DFT results

formula  symmetry  system  functional  volume [Å³ per atom]  observed
Mn2FeCoNi2  #156  -  SevenNet-l3i5 (machine-learned potential)  11.6  -
Al3N2As  Cmc21  +1.5% biaxial strain in the (001) plane  HSE06  13.6  -
silicon diselenide  #164  -  MACE-MPA-0+D3(BJ) (machine-learned potential)  20.7  SiSe2 (Ibam): volume 28.28 Å³/atom (diffraction)
La4NiPdSn8  #8  -  MACE-MPA-0 (machine-learned potential)  26.9  -
Ti4W5  #164  -2% isotropic strain within the (10-10) plane  PBEsol  15.3  -
WCo2Ni  #123  -1.2% uniaxial deformation along [001]  BEEF-vdW  11.8  -
RuPt2AgAl4  Pmmm  -  HSE06  14.4  -
Mg2Cd2ZnS5  #1  ordering with P1 symmetry, 60% of pairs unlike  PBEsol  22.7  -